Simulation summary

PBEsol predicts that Ta$_2$NbIn$_2$Se$_6$(10$\bar{1}$1) (space group R32, no. 155) (slab thickness = 10.1 Å) has a γ$_{surf}$ of 1.01 J/m². HSE06 gives ruthenium at the silicon position in AlB2-type YSi$_2$ (1/16 substitution) an electronic DOS in a window of about ±0.4 eV centered on the Fermi energy of 0.350 states/eV per atom. optB88-vdW gives Sr$_2$IrIn$_2$ (space group C2/m, no. 12) (remark: doubtful: it includes the strain energy of another functional's geometry) a ΔE$_f$ of -0.41 eV atom⁻¹. HSE06 predicts that Hg$_3$Mg$_6$Se$_4$S$_2$Te$_3$ (space group Cm, no. 8) has a volume per atom of 28.5 Å³/atom. HSEsol gives Y$_5$Bi$_4$S(110) (space group I4/m, no. 87) (slab thickness = 13.6 Å) a calculated band gap of 0.00 eV. r2SCAN predicts that V$_5$Au (space group P2/m, no. 10) has an electronic DOS in a window of about ±0.4 eV centered on the Fermi energy of 0.966 states/eV per atom, a shear modulus (VRH average) of 74.29 GPa, a Young's modulus E in the Hill approximation of 198.1 GPa, a ν$_H$ of 0.333, an isotropic aggregate V$_P$ of 5.731 km s⁻¹ and a polycrystalline transverse sound velocity of 2.866 km s⁻¹. PET-OMAD-S (machine-learned potential) gives KCaBiI$_6$ (space group P312, no. 149) (remark: without LO-TO splitting) a top zone-centre optical mode of 178 1/cm. PBEsol+DMFT gives Rh$_5$CoAl$_4$(110) (space group P4/mmm, no. 123) (slab thickness = 6.3 Å) a maximum long-time d-shell magnetic moment in the paramagnetic phase of 1.878 μB and a largest instantaneous d-shell magnetic moment of 2.039 μB. MS0 predicts that Ti substituting for Zr in ZrV2O7 (space group Pa-3) (1 in 4) (remark: doubtful: it includes the strain energy of another functional's geometry) has a substitutional energy of 1.42 eV. OFR2 predicts that Lu substituting for Sn in Cu2ZnSnS4 (space group I-4) (1 in 4) (remark: doubtful: it includes the strain energy of another functional's geometry) has a substitutional energy of -2.94 eV. TPSS predicts that a neutral fluorine interstitial defect in ScAl$_2$N$_3$ (space group Cm, no. 8) (36-atom cell, chemical potentials of the pure elements) (remark: doubtful: it includes the strain energy of another functional's geometry) has an energy of formation of -0.60 eV. r²SCAN+D3(BJ) predicts that a 2D form of Bi$_2$SSe$_2$ (space group R3m, no. 160) (1-layer-thick film) has a cleaving energy of 0.32 J/m². r2SCAN gives alpha-cristobalite GeO$_2$(100) (slab thickness = 5.0 Å) a calculated direct band gap of 4.406 eV. Experimentally, bulk GeO2 (rutile, P42/mnm) has a band gap of 4.68 eV (10 K, optical absorption). r2SCAN predicts that BaGd$_2$PdO$_5$(101) (space group P4/mbm, no. 127) (slab thickness = 6.5 Å) has a calculated band gap of 1.08 eV. HISS gives platinum at the palladium position in La$_2$Pd$_2$In (space group P4/mbm, no. 127) (1/12 substitution) an electronic DOS in a window of about ±0.4 eV centered on the Fermi energy of 0.499 states/eV per atom. PBEsol predicts that a neutral Ge-on-Pd antisite (5-fold site) in La2Pd3AgGe4 (space group P-4m2) (30-atom cell, from the pure elements) has an energy of formation of 0.92 eV. r2SCAN predicts that iodine at the selenium position in Sc$_5$CSe$_4$ (space group I4/m, no. 87) (1/12 substitution) has an a of 8.535 Å, a c of 5.337 Å, a doped-site bond distance d$_{avg}$, averaged over the 6 nearest neighbours of 2.939 Å and a volume change per atom of 2.149 %. HSE03 gives a (001) film of SrPd4Bi2 (about 11 Å thick (on the ordered crystal's own axes), with As for the outermost Bi) an electronic DOS in a window of about ±0.2 eV centered on the Fermi energy of 0.467 states/eV per atom. r2SCAN predicts that nickel at the rhodium position in Sc$_4$RhCo$_2$Zn (space group R$\bar{3}$m, no. 166) (1/4 substitution) has a substitutional energy of 1.14 eV. HSE06 predicts that the (010) surface of Cd5HgO6 (space group C2/m) (15.0 Å film) has an electronic DOS in a window of about ±0.2 eV centered on the Fermi energy of 0.086 states/eV per atom. r²SCAN+rVV10 predicts that gallium at the tin position in Li$_2$SnGeS$_4$ (space group Cm, no. 8) (1/4 substitution) (remark: doubtful) has a net magnetic moment of the simulation cell (spin only) of 1 μB and a highest spin moment of any atom of 0.268 μB. PBEsol gives a neutral palladium antisite on the rhodium site in RhPd$_2$In$_4$ (space group I4/mmm, no. 139) (28-site supercell) an electronic DOS in a window of about ±0.4 eV centered on the Fermi energy of 0.449 states/eV per atom. vdW-DF2 gives a neutral Sb vacancy in Na3Mn2SbO6 (space group C2/m) (48-atom cell, from the pure elements) (remark: doubtful: it includes the strain energy of another functional's geometry) an energy of formation of -1.02 eV. PET-OMAD-S (machine-learned potential) gives BaPd$_2$Ge (space group R$\bar{3}$m, no. 166) a shear modulus (VRH average) of 21.22 GPa, a Young's modulus E in the Hill approximation of 57.29 GPa, a C11 of 121.0 GPa, a C12 of 63.76 GPa, a C13 of 36.44 GPa and a C33 of 80.84 GPa. HSE06 gives Ti$_5$Co$_6$Cu (space group Immm, no. 71) a calculated band gap of 0.00 eV. AM05 predicts that the (10-10) surface of TaCrAlC (space group P63mc) (5.1 Å film) (remark: doubtful) has a vacuum work function of 4.16 eV. PBEsol predicts that CoGeTe(001) (space group Pbca, no. 61) (slab thickness = 5.5 Å) has a calculated band gap of 0.00 eV. When bulk CoGeTe (orthorhombic, Pbca) is measured, the band gap is 0.6 eV (approximate). PBEsol+DMFT gives Mn2FePdNi2 (space group P4mm) a maximum long-time d-shell magnetic moment in the paramagnetic phase of 3.766 μB and a largest instantaneous d-shell magnetic moment of 3.878 μB. r2SCAN predicts that Ca$_6$SnSiO$_2$ (space group Fm$\bar{3}$m, no. 225) has a ΔH$_{mix}$ relative to Ca$_3$SiO (Imma) and Ca$_3$SnO (Imma) of 6.834 meV/atom. PBEsol predicts that V$_2$MoRu$_3$ (space group P4/mmm, no. 123) has a lowest zone-center optical phonon frequency (negative if imaginary) of 93.28 1/cm. r2SCAN predicts that Cu$_4$Al(10$\bar{1}$0) (space group P$\bar{3}$m1, no. 164) (slab thickness = 9.1 Å) has a vacuum work function of 4.43 eV. HSE06 gives CaIrGaSn (space group Cmc2$_1$, no. 36) an electronic DOS in a window of about ±0.2 eV centered on the Fermi energy of 0.383 states/eV per atom.